Q: What does WC give for TiNbCN (#156)?
A: The cell volume per atom is 10.6 Å³/atom.

Q: What does PBEsol give for TaNbMoP3 (P3m1)?
A: The cell volume per atom is 15.0 Å³/atom.

In the lab, unstrained PbS (Fm-3m) shows a volume of 25.86 Å³/atom (120 K, diffraction).
Q: What does PET-MAD-S 1.6 (machine-learned potential) give for galena (lead sulfide) (+2.4% biaxial strain in the (001) plane)?
A: The cell volume per atom is 27.9 Å³/atom.

When TlBiS2 (R-3m) is measured, the volume is 26.59 Å³/atom (295 K, diffraction).
Q: What does rev-vdW-DF2 give for TlBiS$_{2}$ (thallium bismuth sulfide) (#166)?
A: The cell volume per atom is 27.7 Å³/atom.

Experimentally, Hf (P63/mmc) has a volume of 22.35 Å³/atom (diffraction).
Task: estimate the r²SCAN result for hcp hafnium (#194).
Answer: cell volume per atom 22.4 Å³/atom

When unstrained TiN (Fm-3m) is measured, the volume is 9.51 Å³/atom (diffraction).
Task: estimate the GFN1-xTB (tight binding) result for rock salt titanium nitride (+1% uniaxial strain along [111]).
Answer: cell volume per atom 9.2 Å³/atom

Q: What does PBE give for Si$_{2}$CSn (#42) (-1% uniaxial strain along [001])?
A: The cell volume per atom is 18.9 Å³/atom.

Task: estimate the SevenNet-l3i5+D3(BJ) (machine-learned potential) result for Janus SnSSe (#156) (+1% biaxial strain in the (0001) plane).
Answer: cell volume per atom 24.7 Å³/atom